- zirconium chromium germanide (ZrCr<sub>6</sub>Ge<sub>6</sub>) [P6/mmm, no. 191]: SCAN D(E) averaged from about 0.4 eV below to about 0.4 eV above E<sub>F</sub> 0.723 states/eV per atom
- C<sub>4</sub>H<sub>4</sub>TlI<sub>3</sub>N<sub>2</sub> [P-1, no. 2]: optB88-vdW theoretical minimum direct band gap 1.845 eV
- tantalum tungsten molybdenum carbide (TaWMo<sub>2</sub>C<sub>4</sub>) [P3m1, no. 156], -1% (0001) biaxial strain: r2SCAN (0001) out-of-plane strain 0.380 %
- cesium uranium oxide (Cs<sub>2</sub>UO<sub>4</sub>) [I4/mmm, no. 139]: GAM lowest zone-center optical phonon frequency (negative if imaginary) 64.92 cm-1, average high-frequency dielectric constant 4.254, n<sub>∞</sub> (orientational average) 2.062, birefringence Δn (n<sub>e</sub> − n<sub>o</sub>) -0.345
- titanium vanadium silicide (TiVSi) [P4/nmm, no. 129]: HSE06 lowest zone-center optical phonon frequency (negative if imaginary) 169.0 cm-1
- Rh-Au compound Rh<sub>8</sub>Au [I4/mmm, no. 139]: SevenNet-l3i5 (machine-learned potential) polycrystalline shear modulus in the Voigt-Reuss-Hill approximation 81.30 GPa, E<sub>Hill</sub> 219.5 GPa, c<sub>11</sub> 363.5 GPa, c<sub>12</sub> 149.9 GPa, c<sub>13</sub> 213.8 GPa, c<sub>33</sub> 314.2 GPa
- AcMnTeO6 [P-31m]: SevenNet-0 (machine-learned potential) (remark: not the ground state) bulk modulus K 88 GPa
- Hf-Rh compound HfRh<sub>5</sub> [Cmmm, no. 65], +0.5% (001) biaxial strain: PBEsol D(E) averaged from about 0.2 eV below to about 0.2 eV above E<sub>F</sub> 1.156 states/eV per atom, strain energy E<sub>s</sub> 0.892 meV per atom, mean biaxial stress (tension positive) 1.889 GPa
- silver gold bismuth oxide (AgAu<sub>3</sub>Bi<sub>4</sub>O<sub>8</sub>) [R-3m, no. 166]: PBEsol m<sub>e</sub>* 0.41 mₑ
- KBaMo6Se6 [P-6]: r2SCAN+SOC cell volume per atom 22.9 Å3/atom
- Ti-Ni-Al compound TiNiAl<sub>4</sub> [F222, no. 22]: HSE06 D(E) averaged from about 0.2 eV below to about 0.2 eV above E<sub>F</sub> 0.423 states/eV per atom
- BaNiO2 [P3121, trigonal], FM configuration: PBEsol (remark: doubtful) total magnetic moment per atom 0.50 μB per atom
- PbSiAs2 [I-42d], on the lattice of CdSiAs2: AM05 D(E) averaged from about 0.2 eV below to about 0.2 eV above E<sub>F</sub> 0.267 states/eV per atom
- SrCa<sub>2</sub>NP [P4/mmm, no. 123]: r2SCAN formation energy -1.13 eV per atom
- Ir<sub>8</sub>Te<sub>5</sub>S<sub>7</sub> [P1, no. 1], +1.2% (001) biaxial strain: HSE06 theoretical energy band gap 0.55 eV
- Si3C4 [C2/m], +3% shear strain between [100] and [010]: HSE06 theoretical minimum direct band gap 2.346 eV, orientationally averaged effective hole mass (harmonic average) 0.444 mₑ, strain energy E<sub>s</sub> 6.045 meV per atom, τ 6.587 GPa
- Ta-Ag compound TaAg [Cmme, no. 67]: MACE-MPA-0 (machine-learned potential) bulk modulus K 129 GPa
- Sc4TiCd5 [P4/mmm], +1% biaxial strain in the (110) plane, other dimensions held: PBEsol total magnetic moment per atom 0.07 μB per atom
- HfPtS<sub>2</sub>Se<sub>2</sub> [Cm, no. 8]: r2SCAN+rVV10 lowest zone-center optical phonon frequency (negative if imaginary) 62.55 cm-1
- Sc<sub>3</sub>GeN<sub>2</sub> [P6<sub>3</sub>/mmc, no. 194]: r2SCAN a 3.227 angstrom, lattice parameter c 18.72 angstrom, theoretical density 4.633 g/cm3, mean NN distance 2.324 angstrom, shortest Ge–neighbor distance in the first coordination shell 2.869 angstrom, d<sub>max</sub> from Ge to its first coordination shell 3.227 angstrom
- MgLaNi2P2 [P-3m1]: PBEsol c<sub>33</sub> 139.7 GPa, c<sub>44</sub> 70.54 GPa, polycrystalline Poisson's ratio ν (Hill average) 0.284, longitudinal sound speed in the polycrystalline material 5.849 km/s, polycrystalline shear wave velocity 3.215 km/s, Θ<sub>D</sub> (elastic) 427.1 K
- NaTlBr<sub>2</sub>Cl<sub>2</sub> [Cm, no. 8]: r2SCAN+D3(BJ) theoretical energy band gap 1.99 eV
- La-Cu-Zn-Sn compound La<sub>2</sub>Cu<sub>3</sub>ZnSn<sub>4</sub> [P-4m2, no. 115]: PET-OMat-S (machine-learned potential) (remark: without LO-TO splitting) ω<sub>max</sub>(Γ) 210 cm-1
- Si<sub>7</sub>C [Pm, no. 6], pressurized to 7.5 GPa: HSE06 theoretical energy band gap 0.00 eV
- tetragonal SnTiO3 [P4mm]: SevenNet-l3i5+D3(BJ) (machine-learned potential) (remark: without LO-TO splitting) ω<sub>max</sub>(Γ) 795 cm-1 [experimental value: SnTiO3 (R-3): highest zone-centre phonon 706 cm⁻¹ (powder, 300 K, Raman)]
- strontium tin hafnium oxide (SrSnHf<sub>2</sub>O<sub>6</sub>) [P4/mmm, no. 123]: PBEsol (remark: doubtful) orientationally averaged effective hole mass (harmonic average) 1.498 mₑ
- Ge2SnSSe2 [Imm2]: optB88-vdW formation energy -0.39 eV per atom
- SrCaBeP2 [Cmc21]: HSE06 theoretical energy band gap 1.44 eV
- Mn-Pd-In compound Mn<sub>3</sub>Pd<sub>4</sub>In [I4/mmm, no. 139]: PBEsol (remark: not the ground state) cell volume per atom 15.0 Å3/atom
- USbTe [P4/nmm, no. 129]: HSE06 cell volume per atom 29.2 Å3/atom [experimental value: volume 28.15 Å³/atom (diffraction)]
- Pd-Ni compound Pd<sub>5</sub>Ni<sub>4</sub> [Immm, no. 71], ferromagnetic (100) sheets with alternating magnetization: rMS-RPBEl total magnetic moment per atom 0.00 μB per atom
- PbSnO3 [Pm-3m], on the lattice of PbTiO3: HSE06 theoretical minimum direct band gap 4.041 eV [experimental value: unstrained PbSnO3 (Fd-3m): band gap 2.8 eV (powder, UV-vis diffuse reflectance)]